DFT results

wurtzite ZnPo, biaxial ε$_{∥}$ = +1%, (0001) plane / DFT-r2SCAN (remark: doubtful: the gap is so narrow that the bands may be crossed or inverted) / computed smallest direct gap 0.137 eV
Mn$_{4}$TaNbO$_{9}$ (space group P3c1, No. 158), in the Mg$_{4}$TaNbO$_{9}$ lattice / DFT-HSE06 / largest spin moment on one atom 4.535 μB
Mn$_{2}$Pd$_{3}$Al (space group P4mm, No. 99), spin-polarized, FM / DFT-PBEsol / formation energy -0.3 eV/atom
PbZrF$_{6}$ (space group Cmme, No. 67) / DFT-r2SCAN (remark: doubtful: two programs disagree under PBEsol) / extinction coefficient at 193 nm 0.258
y-Y$_{2}$Si$_{2}$O$_{7}$, biaxial ε$_{∥}$ = -1%, (010) plane / DFT-r2SCAN / lattice constant a 4.991 Å / lattice constant b 8.139 Å / lattice constant c 7.270 Å / density 4.112 g/cm³ / mean distance to the nearest neighbour 1.723 Å / shortest distance from O to its first shell of neighbours 1.605 Å; vs lab value: Y2Si2O7 (P21/m): a = 5.036, b = 8.065, c = 7.327 Å (single crystal, single-crystal X-ray diffraction, on the paper's own axes); unstrained Y2Si2O7 (phase not stated): density = 4.06 g/cm³
In$_{3}$Al$_{2}$B$_{3}$P$_{8}$ (space group P222, No. 16), biaxial ε$_{∥}$ = +1%, (010) plane / DFT-PBEsol (remark: doubtful) / mean electron effective mass 0.37 m_e
NiIn5 (space group I4/mcm) / WC / formation energy 0.0 eV/atom
Hf3CdHg2Ga6 (space group C2/m), at 3 GPa / DFT-r2SCAN / lattice constant a 9.932 Å / lattice constant b 5.951 Å / lattice constant c 7.143 Å / density 11.56 g/cm³ / mean distance to the nearest neighbour 2.881 Å / shortest distance from Hg to its first shell of neighbours 2.892 Å
cubic K$_{2}$TeBr$_{6}$, under uniaxial strain of -2% in the [001] direction / DFT-HSE06 / computed band gap 2.5 eV; vs lab value: unstrained K2TeBr6 (P21/c): optical gap = 2.17 eV (optical)
ordered SrIn$_{0.75}$Al$_{0.25}$ (space group Pmm2, No. 25), strained +3.6% in shear between [100] and [001] / DFT (LDA) / computed band gap 0.0 eV
Sc$_{2}$In$_{3}$YP$_{6}$ (space group P3m1, No. 156) / DFT-PBEsol / density of states within about 0.4 eV of the Fermi level 0.239 states/eV per atom
Bi$_{2}$Sb$_{2}$Te$_{3}$ (space group R$\bar{3}$m, No. 166) / rVV10 / volume 35 Å³/atom
Al$_{4}$Se$_{4}$BrClI$_{2}$ (space group P1, No. 1), in the Al$_{4}$Te$_{4}$BrClI$_{2}$ lattice / PBEsol+D3(BJ) (remark: doubtful) / mean electron effective mass 0.59 m_e
Sr$_{2}$TeSe$_{2}$ (space group I4/mmm, No. 139), at p = 1 GPa / M08-HX / computed band gap 3.9 eV
C$_{18}$H$_{16}$S$_{2}$ (space group P2$_{1}$/c, No. 14), at p = 1.5 GPa / HSE06+D3(BJ) (remark: doubtful) / hole mass (harmonic mean over directions) 3.002 m_e
C$_{10}$H$_{8}$Cl$_{2}$F$_{2}$N$_{2}$Pt (space group P$\bar{1}$, No. 2) / HSE06+D3(BJ) / volume 12 Å³/atom; vs lab value: volume = 11.95 Å³/atom (150 K, diffraction)
LaHfSbO$_{6}$ (space group P312, No. 149) / HSE12s (remark: doubtful) / hole mass (harmonic mean over directions) 2.927 m_e
NbW3Se8 (space group Imm2) / GFN1-xTB (tight binding) / density of states within about 0.4 eV of the Fermi level 0.358 states/eV per atom
SrNiPb$_{2}$ (space group Cmcm, No. 63), at p = 1.5 GPa / vdW-DF-cx / density of states within about 0.2 eV of the Fermi level 0.592 states/eV per atom
ZrSn$_{2}$S$_{2}$Se$_{4}$ (space group Cm, No. 8) / optPBE-vdW / formation energy -0.7 eV/atom
LiZrCoSi (space group P$\bar{4}$3m, No. 215) / DFT-HSE06 / computed band gap 0.0 eV
Pt$_{5}$Zn$_{3}$ (space group Cmmm, No. 65), under uniaxial strain of +2% in the [001] direction / DFT-HSE06 / computed band gap 0.0 eV
RbBeAs (space group P6$_{3}$/mmc, No. 194) / DFT-PBEsol / elastic constant C13 8.16 GPa / elastic constant C33 72.09 GPa / elastic constant C44 18.82 GPa / Poisson's ratio (Hill average) 0.201 / longitudinal speed of sound in a polycrystal 4.551 km/s / transverse speed of sound in a polycrystal 2.783 km/s
Sn$_{2}$HfS$_{6}$, 2D slab / MS0 / ionization energy 7.0 eV
ZnHgSSe (space group P3m1, No. 156) / M11 / computed band gap 5.6 eV
In$_{4}$GaP$_{4}$As (space group R3m, No. 160) / PET-MAD-S 1.6 (machine-learned potential) / elastic constant C44 27.92 GPa / Poisson's ratio (Hill average) 0.290 / Vickers hardness (empirical estimate) 4.772 GPa / longitudinal speed of sound in a polycrystal 4.714 km/s / transverse speed of sound in a polycrystal 2.564 km/s / elastic Debye temperature 290.7 K
Cs$_{2}$UO$_{2}$Cl$_{4}$ (space group C2/m, No. 12), (001)-plane biaxial strain: +2.25%, cell clamped out of plane / DFT-r2SCAN / mean distance to the nearest neighbour 2.528 Å / shortest distance from U to its first shell of neighbours 1.780 Å / longest distance from U to its first shell of neighbours 1.780 Å
La2HfRh4Si3 (space group P-4m2) / BEEF-vdW / density of states within about 0.2 eV of the Fermi level 0.507 states/eV per atom
BaCaTe2 (space group P4/mmm), on the lattice of BaSrTe2 / DFT-r2SCAN / computed smallest direct gap 2.084 eV
Cu$_{2}$CdSiSSe$_{3}$ (space group Cm, No. 8) / PBE0 / computed smallest direct gap 2.326 eV
MoCr3Al2C2 (space group P3m1), +1% biaxial strain in the (10-10) plane / DFT-r2SCAN / lattice constant c 12.99 Å / density 5.867 g/cm³ / mean distance to the nearest neighbour 2.152 Å / shortest distance from Mo to its first shell of neighbours 2.105 Å / longest distance from Mo to its first shell of neighbours 2.115 Å / strain normal to the (10-10) plane -0.541 %
epsilon-TeI$_{4}$ / PBE0@PBE / computed smallest direct gap 3.100 eV